formula  space group  system  experiment  functional  remark  result
TaGeSi  Fdd2  +0.5% uniaxial strain along [100]  -  r2SCAN  -  d_max from Si to its first coordination shell 3.312 angstrom; average Poisson strain -0.109 %
layered perovskite Sr2MoO4  -  -2.4% uniaxial strain along [100]  unstrained Sr2MoO4 (K2NiF4 type, tetragonal, I4/mmm): a = 3.917, c = 12.859 Å (powder X-ray diffraction)  PBEsol  -  lattice constant c 12.93 angstrom; volumetric mass density 5.839 g/cm^3; avg. NN distance rNN 2.113 angstrom; d_min(Mo–first shell) 1.893 angstrom; d_max from Mo to its first coordination shell 2.112 angstrom; average Poisson strain 0.531 %
AlB3N4  P-4m2  +1.5% biaxial strain in the (110) plane  -  GFN1-xTB (tight binding)  -  effective mass of electrons 1.79 m_0
lead metastannate (PbSnO3)  P4mm  -  PbSnO3 (Fd-3m): band gap 2.8 eV (powder, UV-vis diffuse reflectance)  GW (G0W0@PBEsol)  -  computed direct gap Eg,dir 3.592 eV
HfV3O8  C2/m  -  -  PBE  -  E_form -2.60 eV/atom
HfSi3CGe3  Pmm2  -  -  PBEsol  -  atomic volume 19.3 A^3/atom
cesium iodide (CsI)  Fm-3m  +3% biaxial strain in the (001) plane  -  PBE+D3(BJ)  -  energy difference ΔE with respect to the unstrained lattice 7.902 meV atom⁻¹; ⟨σ∥⟩ (tension positive) 0.666 GPa
IrPtSi2  Pmc2_1  -  -  PET-OMat-S (machine-learned potential)  -  E_form -0.72 eV/atom
Y3Si6N11  P4bm  -2.25% biaxial strain in the (110) plane, other dimensions held  -  HSE06@PBE  -  computed bandgap 4.39 eV
SiGe5N8  Pm  -  -  PBEsol  doubtful: it includes the strain energy of another functional's geometry  E_form -0.42 eV/atom
gallium phosphate (GaPO4)  Pnma  on the lattice of InPO4  -  r2SCAN  doubtful  direction-averaged hole mass mh (harmonic mean) 2.438 m_0
Sr2SbPO6  Fm-3m  -  -  optB86b-vdW  doubtful: it includes the strain energy of another functional's geometry  E_form -2.36 eV/atom
Sr2BiNbO6  P4/mmm  at 10 GPa  -  PBE  -  cell length a 4.176 angstrom; lattice constant c 8.293 angstrom; volumetric mass density 6.579 g/cm^3; avg. NN distance rNN 2.196 angstrom; d_min(Sr–first shell) 2.907 angstrom; d_max from Sr to its first coordination shell 2.978 angstrom
CoMnCSe  Pmn2_1  on the lattice of CoMnCTe  -  optB86b-vdW  -  magnetic moment per atom 0.60 μB per atom
CrB-type nickel monoboride  -  -  -  PBEsol  without LO-TO splitting  top zone-centre optical mode 787 cm^-1
ZnGeN2  P-6m2  at 3 GPa  -  PBE+D3(BJ)  doubtful  N(E) within ~0.2 eV of EF 0.327 states/eV per atom
HfZrN2  P4/mmm  at 6 GPa  -  PBE  -  atomic volume 11.6 A^3/atom
MoSiC2  P63mc  -  -  PBEsol  -  volumetric mass density 5.350 g/cm^3; avg. NN distance rNN 1.928 angstrom; cell length a 3.088 angstrom; lattice constant c 11.13 angstrom; mean bond length between the Mo site and its 4 nearest neighbours 2.039 angstrom
Cr2OSCl2  Pmm2  -  -  LDA  -  atomic volume 17.0 A^3/atom
rhombohedral neodymium oxyfluoride  -  -4.5% biaxial strain in the (0001) plane  unstrained NdOF (R-3m): volume 14.74 Å³/atom (diffraction)  PBEsol  -  atomic volume 13.7 A^3/atom
Mg2MnSe3  C2/m  -  -  PBEsol  -  effective mass of electrons 0.38 m_0
ScBAs2  Cm  -3% biaxial strain in the (001) plane  -  PBE  -  atomic volume 16.9 A^3/atom
Sn2CdZnO4  P4/mmm  -  -  LDA  -  C33 219.0 GPa; C44 35.77 GPa; ν (Hill average) 0.366; longitudinal sound speed in the polycrystalline material 5.133 km/s; vt (polycrystal) 2.363 km/s; Debye characteristic temperature from elastic data 333.4 K
SrFe2Ge2  Pmmn  -  -  PBE  -  cell length a 4.269 angstrom; lattice parameter b 4.285 angstrom; lattice constant c 10.06 angstrom